nickel disilicide (NiSi2) (space group No. 225) ((001) in-plane biaxial strain of +2%, no out-of-plane cell relaxation) was studied in r2SCAN (remark: without LO-TO splitting), where its highest zone-center phonon equals 323 cm⁻¹.
Within r2SCAN, ordered Mg0.25Hg0.25Zn0.5S (space group No. 160) (remark: without LO-TO splitting) is found to have a highest zone-center phonon of 383 cm⁻¹.
PbSn3Si2 (space group No. 44) (+1.2% isotropic strain within the (100) plane) was studied in r2SCAN (remark: without LO-TO splitting), where its highest zone-center phonon equals 319 cm⁻¹.
silica (SiO2) (space group No. 72) was studied in PBEsol (remark: without LO-TO splitting), where its highest zone-center phonon equals 1196 cm⁻¹. When SiO2 (rutile (stishovite), P42/mnm) is measured, the highest zone-centre phonon is 967 cm⁻¹ (Raman scattering).
Within LDA, rock-salt gallium telluride (uniaxially strained by -1% along [111]) (remark: without LO-TO splitting) is found to have a highest zone-center phonon of 96 cm⁻¹. As measured, unstrained GaTe (C2/m) has a highest zone-centre phonon of 284 cm⁻¹ (Raman scattering).
Within PBEsol, ordered MgSiP0.5Sb0.5As (space group No. 5) (-3% isotropic strain within the (001) plane) (remark: without LO-TO splitting) is found to have a highest zone-center phonon of 477 cm⁻¹.
Within PBEsol, CdLiKTe2 (space group No. 156) (remark: without LO-TO splitting) is found to have a highest zone-center phonon of 294 cm⁻¹.
Within r2SCAN, CaCu2GeTe4 (space group No. 121) ((100) in-plane biaxial strain of -2.4%, no out-of-plane cell relaxation) (remark: without LO-TO splitting) is found to have a highest zone-center phonon of 239 cm⁻¹.